DFT results

Formula & Space group & Case & measured & Method & Remark & Result \\
\hline
V$_2$Pt$_3$SSe$_9$ & P3m1 & - & - & optB88-vdW & doubtful: it includes the strain energy of another functional's geometry & enthalpy of formation -0.4 eV per atom \\
In$_3$GaTe$_2$Se$_2$ & P3m1 & - & - & PET-OMAD-S+D3(BJ) (machine-learned potential) & without LO-TO splitting & ω$_{max}$(Γ) 252 cm-1 \\
BaGa$_2$Al$_2$ & Imm2 & - & - & PBEsol & - & atomic volume 22 A^3/atom \\
MnFeNi$_2$ & P4/mmm & -3% equibiaxial strain in (001) & - & RPBE & - & density of electronic states g(E) within roughly 0.4 eV on either side of the Fermi level 0.961 states/eV per atom; largest local magnetic moment (spin contribution) 3.059 μ_B; E(ε) − E(0) 15.24 meV atom⁻¹; half-trace of the in-plane stress tensor (compression negative) -7.176 GPa \\
ordered InSe$_{0.5}$S$_{0.5}$ & - & ultrathin sheet & - & r2SCAN & without LO-TO splitting & ω$_{max}$(Γ) 291 cm-1 \\
CdHgZn$_2$S$_4$ & P3m1 & - & - & PBE & - & directional harmonic mean hole mass ⟨1/m$_h$*⟩⁻¹ 0.322 m₀; Hill shear modulus 22.23 GPa; Hill-averaged Young's modulus 59.15 GPa; C11 84.88 GPa; C12 43.71 GPa \\
hexagonal barium dichloride & - & - & BaCl2 (Fm-3m): volume 32.95 Å³/atom (diffraction) & PBEsol & - & atomic volume 28 A^3/atom \\
Hf3Al3C5 & P63/mmc & -1% biaxial strain in the (0001) plane & - & PBEsol & - & density of electronic states g(E) within roughly 0.4 eV on either side of the Fermi level 0.082 states/eV per atom; E(ε) − E(0) 3.896 meV atom⁻¹; half-trace of the in-plane stress tensor (compression negative) -5.401 GPa \\
Ba$_2$HfZrP$_4$ & P4mm & +1% equibiaxial strain in (001) & - & PET-OMAD-S (machine-learned potential) & - & atomic volume 28 A^3/atom \\
zinc-blende SiGe & F-43m & - & - & optB88-vdW & - & directional harmonic mean hole mass ⟨1/m$_h$*⟩⁻¹ 0.139 m₀; Hill shear modulus 56.74 GPa; Hill-averaged Young's modulus 134.7 GPa; C11 129.2 GPa; C12 42.84 GPa \\
LaNdFeO4 & I4mm & - & - & PBEsol & - & largest local magnetic moment (spin contribution) 2.753 μ_B \\
Rb$_2$PbCdCl$_6$ & P4/mmm & - & - & PBEsol & - & lattice constant a 5.455 angstrom; lattice constant c 10.65 angstrom; density 3.684 g/cm³; average nearest-neighbor distance 2.835 angstrom; minimum distance from Cl to its nearest neighbors 2.493 angstrom; longest center-to-vertex distance in the Cl coordination polyhedron 2.727 angstrom \\
BaSrTi2O6 & P4mm & -1.5% biaxial strain in the (001) plane & - & rSCAN & - & atomic volume 12 A^3/atom \\
Ba$_2$ZrPbO$_6$ & P4/mmm & - & - & SevenNet-l3i5 (machine-learned potential) & - & enthalpy of formation -2.5 eV per atom \\
Al$_2$Cu & P$\bar{3}$m1 & - & - & PBEsol & without LO-TO splitting & ω$_{max}$(Γ) 347 cm-1 \\
ScBN$_2$ & Pmn2$_1$ & - & - & MACE-MPA-0+D3(BJ) (machine-learned potential) & - & lowest optical-branch frequency at the BZ center (negative for an imaginary mode) -247.0 cm-1 \\
CsLuS$_2$O$_8$ & C2/m & - & - & HSE06 & - & calculated band-gap energy 7.3 eV \\
V$_8$CP & P4/mmm & at 6 GPa & - & WC & - & density of electronic states g(E) within roughly 0.2 eV on either side of the Fermi level 1.251 states/eV per atom \\
HfSSe & P3m1 & - & - & PBE+D3(BJ) & without LO-TO splitting & ω$_{max}$(Γ) 304 cm-1 \\
tungsten mononitride (WN) & P6$_3$/mmc & +0.75% uniaxial deformation along [1$\bar{1}$00] & unstrained WN (P-6m2): volume 10.23 Å³/atom (diffraction) & SevenNet-0 (machine-learned potential) & - & atomic volume 10 A^3/atom \\
Rb$_5$PCl$_2$ & P4/mmm & - & - & PBEsol & - & density 1.990 g/cm³; average nearest-neighbor distance 3.205 angstrom; lattice constant a 5.904 angstrom; lattice constant c 12.67 angstrom; mean bond length between the Cl site and its 5 nearest neighbours 3.142 angstrom \\
rock-salt columbium carbide & Fm$\bar{3}$m & - & zone-centre TO phonon 17 THz (zone-centre optical mode, TO and LO not distinguished) & PBE & without LO-TO splitting & ω$_{max}$(Γ) 511 cm-1 \\
PbCaTi2O6 & R3m & -3% biaxial strain in the (0001) plane & - & PET-MAD-S 1.6 (machine-learned potential) & - & atomic volume 12 A^3/atom \\
In$_3$P$_2$As & P3m1 & -0.75% equibiaxial strain in (0001) & - & HSE06@PBE & - & calculated direct gap E$_g$,dir 1.080 eV \\
MgFeClBr3 & - & sheet & - & PBEsol & - & density of electronic states g(E) within roughly 0.2 eV on either side of the Fermi level 0.669 states/eV per atom; spin polarization near the Fermi level -100 %; largest local magnetic moment (spin contribution) 3.455 μ_B \\
InAlSb2 & P3m1 & - & - & revPBE & - & lowest optical-branch frequency at the BZ center (negative for an imaginary mode) 41.10 cm-1 \\
In$_2$AlGaP$_2$As$_2$ & Fmm2 & - & - & r2SCAN & doubtful: it includes the strain energy of another functional's geometry & enthalpy of formation -0.5 eV per atom \\
ordered Mg$_{0.5}$Zn$_{0.5}$O & P$\bar{3}$m1 & - & Mg0.5Zn0.5O (alloy): band gap 4.5 eV (film) & optB86b-vdW+U & - & calculated band-gap energy 3.2 eV \\
TiTaNbN$_3$ & Pmm2 & -1% uniaxial deformation along [001] & - & PBEsol & - & density of electronic states g(E) within roughly 0.4 eV on either side of the Fermi level 0.431 states/eV per atom; E(ε) − E(0) 1.622 meV atom⁻¹; uniaxial tensile stress (negative in compression) -4.718 GPa \\
T′-phase lanthanum copper oxide & - & - & La2CuO4 (Cmce): volume 13.63 Å³/atom (diffraction) & PET-OMat-S (machine-learned potential) & - & atomic volume 15 A^3/atom \\
L11 PtCu & R-3m & - & - & PBEsol & doubtful & density of electronic states g(E) within roughly 0.2 eV on either side of the Fermi level 0.444 states/eV per atom \\
KNaBi$_2$O$_6$ & R3 & - & - & SevenNet-0 (machine-learned potential) & - & Hill shear modulus 21.88 GPa; Hill-averaged Young's modulus 57.15 GPa; C11 117.7 GPa; C12 58.52 GPa; C13 21.72 GPa; C33 53.93 GPa \\